Simulation summary

compound  symmetry  method  remark  result  observed
CoCr2  Fd-3m  TM  doubtful: it includes the strain energy of another functional's geometry  formation enthalpy 0.34 eV atom⁻¹  -
CrB-type YGe  Cmcm  DFT (r2SCAN)  -  lattice parameter a 4.285 Å; lattice parameter b 10.73 Å; cell parameter along the c axis 3.954 Å; crystal density 5.901 g/cm^3; mean distance to the closest neighbouring atom 2.828 Å; mean nearest-neighbour (NN) distance of yttrium for a coordination number of 7 3.041 Å  a = 4.262, b = 10.694, c = 3.941 Å (powder, diffraction, on the paper's own axes)